Calculated properties

MgCdTe2 (P-4m2) | optB88-vdW | relative total energy (R3m phase taken as zero) 0.57 meV atom⁻¹
orthorhombic BaTiO3, -2.4% (001) biaxial strain | GGA-PBEsol | mean atomic volume 12.4 Å³/atom; vs measured: unstrained BaTiO3 (Amm2): volume = 12.85 Å³/atom (diffraction)
HfTiO4 (P21/c) | r²SCAN | calculated energy band gap 2.77 eV; vs measured: HfTiO4 (orthorhombic, Pbcn): optical gap = 3.42 eV (film, annealed, indirect allowed transition, XPS Hf:Ti 0.38:0.62, optical absorption)
MnFeCo2 (P4mm), uniaxial strain ∥ [100]: -0.5% | WC (remark: doubtful) | mean density of states in a window of roughly ±0.2 eV centred on EF 1.375 states/eV per atom | mean carrier speed at the Fermi energy 2.652 10⁵ m/s | spin polarisation near the Fermi level -18.26 % | maximum spin magnetic moment on a single atom 1.843 Bohr magnetons | total energy per atom referenced to zero strain 0.376 meV atom⁻¹ | uniaxial tensile stress (negative in compression) -1.811 GPa
1T-PdTe2, pressure: 1.5 GPa | rSCAN | mean atomic volume 24.5 Å³/atom; vs measured: PdTe2 (P-3m1) at ambient pressure: volume = 23.90 Å³/atom (113 K, diffraction)
Li2BiSbO6 (P4/m) | r²SCAN | calculated energy band gap 0.56 eV
YIn2Ga9N12 (P1), (010) biaxial strain, ε∥ = +3%, ε⊥ = 0 | GGA-PBE | average nearest-neighbour interatomic distance 2.023 angstrom | min. In–1NN distance 2.141 angstrom | distance from indium to the furthest atom in its first coordination sphere 2.240 angstrom
CdI2-type FeBr2 (P-3m1) | rev-vdW-DF2 | mean atomic volume 24.2 Å³/atom; vs measured: volume = 25.63 Å³/atom (293 K, diffraction)
Ni2AsBr (P-6m2) | r²SCAN | mean density of states in a window of roughly ±0.2 eV centred on EF 0.802 states/eV per atom | mean carrier speed at the Fermi energy 2.924 10⁵ m/s
SnSi5Ge6 (Pm), ε = +1.6% along [100], all other strain components zero | r²SCAN | average nearest-neighbour interatomic distance 2.420 angstrom | min. Si–1NN distance 2.380 angstrom | distance from silicon to the furthest atom in its first coordination sphere 2.480 angstrom
InGaSe3 (P63/mmc) | PET-OMAD-S (machine-learned potential) | E_f -0.36 eV/atom
GeSi5N8 (I-4), pressure: 8 GPa | PBE0@PBE | calculated minimum direct energy gap 6.296 eV
TiSeTe, sheet | RPBE (remark: doubtful) | electron affinity χ 5.02 eV
Sc2InGaS6 (P-3m1) | GGA-PBE | calculated density 3.389 g/cm3 | average nearest-neighbour interatomic distance 2.541 angstrom | cell length a 4.121 angstrom | cell length c 15.55 angstrom | average distance from the S site to its first coordination shell 2.596 angstrom
PbFCl-type SrFCl, +1.2% (001) biaxial strain | GGA-PBE | mean atomic volume 20.8 Å³/atom; vs measured: unstrained SrFCl (P4/nmm): volume = 19.74 Å³/atom (diffraction)
FeCo3PtNi3 (Pmm2), uniaxial strain ∥ [010]: +1.2% | GGA-PBEsol | net spin moment 1.25 Bohr magnetons per atom